{"compound": "ordered Zr0.5Hf0.5O2", "space_group": "No. 13", "system": "at the lattice parameters of ZrTiO4", "method": "PET-MAD-S 1.6 (machine-learned potential)", "remark": "without LO-TO splitting", "highest optical phonon frequency at Γ [cm⁻¹]": 893}
{"compound": "TiAl2BaO6", "space_group": "No. 11", "method": "rigid-ion Morse (force field)", "remark": "without LO-TO splitting", "highest optical phonon frequency at Γ [cm⁻¹]": 844}
{"compound": "Ca2SnO4", "space_group": "Pbam", "system": "-0.5% uniaxial strain along [001]", "method": "rigid-ion Morse (force field)", "remark": "without LO-TO splitting", "highest optical phonon frequency at Γ [cm⁻¹]": 725}
{"compound": "Al2CS", "space_group": "R3m", "system": "-1% uniaxial strain along [1-100]", "method": "PBEsol", "remark": "without LO-TO splitting", "highest optical phonon frequency at Γ [cm⁻¹]": 732}
{"compound": "K4SnO4", "space_group": "P-43m", "method": "PBEsol", "remark": "without LO-TO splitting", "highest optical phonon frequency at Γ [cm⁻¹]": 592}
{"compound": "hexagonal graphite (C)", "system": "-0.8% isotropic strain within the (0001) plane", "method": "rev-vdW-DF2", "remark": "without LO-TO splitting", "highest optical phonon frequency at Γ [cm⁻¹]": 1613, "experiment": "unstrained C (graphite, P63/mmc): highest zone-centre phonon = 1587 cm⁻¹ (single crystal, E1u mode, infrared-active)"}
{"compound": "ordered Hg0.5Zn0.5S0.5Se0.5", "space_group": "No. 156", "method": "PBE+U", "remark": "without LO-TO splitting", "highest optical phonon frequency at Γ [cm⁻¹]": 257}
{"compound": "ordered GaP0.75As0.25", "space_group": "No. 115", "system": "-2.4% isotropic strain within the (001) plane", "method": "LDA", "remark": "without LO-TO splitting", "highest optical phonon frequency at Γ [cm⁻¹]": 394}
{"compound": "Zn2PBr", "space_group": "No. 160", "method": "LDA", "remark": "without LO-TO splitting", "highest optical phonon frequency at Γ [cm⁻¹]": 379}
{"compound": "FeNaAs", "space_group": "No. 129", "system": "+2% strain along the [001] axis, no transverse cell relaxation", "method": "PET-OMat-S (machine-learned potential)", "remark": "without LO-TO splitting", "highest optical phonon frequency at Γ [cm⁻¹]": 271, "experiment": "unstrained FeNaAs (P4/nmm): highest zone-centre phonon = 281 cm⁻¹ (single crystal, polarised Raman scattering)"}
{"compound": "ordered ZnSe0.5Te0.5", "space_group": "No. 160", "system": "under uniaxial strain of +2% in the [0001] direction", "method": "r2SCAN", "remark": "without LO-TO splitting", "highest optical phonon frequency at Γ [cm⁻¹]": 201}
{"compound": "CdHgZn2S4", "space_group": "P3m1", "system": "+1% biaxial strain in the (10-10) plane", "method": "PBEsol", "remark": "without LO-TO splitting", "highest optical phonon frequency at Γ [cm⁻¹]": 327}
{"compound": "GaAlAsSb", "space_group": "P3m1", "method": "PBEsol", "remark": "without LO-TO splitting", "highest optical phonon frequency at Γ [cm⁻¹]": 354}
{"compound": "ordered Ge0.75Si0.25", "space_group": "No. 160", "system": "+2.4% isotropic strain within the (11-20) plane", "method": "r2SCAN", "remark": "without LO-TO splitting", "highest optical phonon frequency at Γ [cm⁻¹]": 392}
{"compound": "Zn4SO7", "space_group": "F-43m", "method": "PET-MAD-S 1.6 (machine-learned potential)", "remark": "without LO-TO splitting", "highest optical phonon frequency at Γ [cm⁻¹]": 706}
{"compound": "AlAuSe2", "system": "ultrathin sheet, biaxial strain ε_∥ = +3%", "method": "PBE", "remark": "without LO-TO splitting", "highest optical phonon frequency at Γ [cm⁻¹]": 376}
{"compound": "LaC6", "space_group": "No. 221", "method": "PET-MAD-S 1.6 (machine-learned potential)", "remark": "without LO-TO splitting", "highest optical phonon frequency at Γ [cm⁻¹]": 1833}
{"compound": "Li6MnCl8", "space_group": "Fm-3m", "method": "MACE-MPA-0 (machine-learned potential)", "remark": "without LO-TO splitting", "highest optical phonon frequency at Γ [cm⁻¹]": 388}
{"compound": "NaCl-type CsBr", "method": "LDA", "remark": "without LO-TO splitting", "highest optical phonon frequency at Γ [cm⁻¹]": 84, "experiment": "CsBr (Pm-3m): highest zone-centre phonon = 76.39 cm⁻¹ (measured phonon dispersion)"}
{"compound": "high tridymite (SiO2)", "system": "+1.6% strain along the [0001] axis, no transverse cell relaxation", "method": "Vashishta (force field)", "remark": "without LO-TO splitting", "highest optical phonon frequency at Γ [cm⁻¹]": 547, "experiment": "unstrained SiO2 (P42/mnm): highest zone-centre phonon = 966.2 cm⁻¹ (Raman)"}
{"compound": "Ba2GeMoO6", "space_group": "No. 123", "method": "MACE-MPA-0 (machine-learned potential)", "remark": "without LO-TO splitting", "highest optical phonon frequency at Γ [cm⁻¹]": 496}
{"compound": "GeO2", "space_group": "No. 141", "method": "PBEsol", "remark": "without LO-TO splitting", "highest optical phonon frequency at Γ [cm⁻¹]": 797, "experiment": "GeO2 (rutile-type, P42/mnm): highest zone-centre phonon = 873 cm⁻¹ (300 K, micro-Raman spectroscopy)"}
{"compound": "AlAgO2", "space_group": "No. 33", "system": "-1.2% isotropic strain within the (010) plane", "method": "PBEsol", "remark": "without LO-TO splitting", "highest optical phonon frequency at Γ [cm⁻¹]": 863, "experiment": "unstrained AlAgO2 (3-layer polytype, R-3m): highest zone-centre phonon = 711 cm⁻¹ (powder, Raman)"}
{"compound": "ordered CuIn0.5Ga0.5O2", "space_group": "No. 164", "system": "strained +1.12% in shear between [1-100] and [0001]", "method": "PBEsol", "remark": "without LO-TO splitting", "highest optical phonon frequency at Γ [cm⁻¹]": 724}
{"compound": "ordered Sn0.5Ge0.5Pb3", "space_group": "No. 111", "method": "PBEsol", "remark": "without LO-TO splitting", "highest optical phonon frequency at Γ [cm⁻¹]": 158}
{"compound": "HfSi", "space_group": "No. 65", "method": "LDA", "remark": "without LO-TO splitting", "highest optical phonon frequency at Γ [cm⁻¹]": 322}
{"compound": "Al2IrLi", "space_group": "No. 225", "system": "at the lattice parameters of LiIrGa2", "method": "r2SCAN", "remark": "without LO-TO splitting", "highest optical phonon frequency at Γ [cm⁻¹]": 448}
{"compound": "HgCu3C", "space_group": "No. 221", "system": "-1.2% isotropic strain within the (001) plane", "method": "PBE", "remark": "without LO-TO splitting", "highest optical phonon frequency at Γ [cm⁻¹]": 590}
{"compound": "delta′-Al3Li", "space_group": "No. 221", "system": "strained +6.75% in shear between [001] and [110]", "method": "rev-vdW-DF2", "remark": "without LO-TO splitting", "highest optical phonon frequency at Γ [cm⁻¹]": 403}
{"compound": "RuCo2Si6", "space_group": "No. 164", "method": "PET-OMat-S (machine-learned potential)", "remark": "without LO-TO splitting", "highest optical phonon frequency at Γ [cm⁻¹]": 355}
{"compound": "Ta2O5", "space_group": "No. 65", "system": "-0.8% isotropic strain within the (001) plane", "method": "PET-OMAD-S (machine-learned potential)", "remark": "without LO-TO splitting", "highest optical phonon frequency at Γ [cm⁻¹]": 863}
{"compound": "Pb2ScKO6", "space_group": "No. 38", "method": "MACE-MPA-0 (machine-learned potential)", "remark": "without LO-TO splitting", "highest optical phonon frequency at Γ [cm⁻¹]": 595}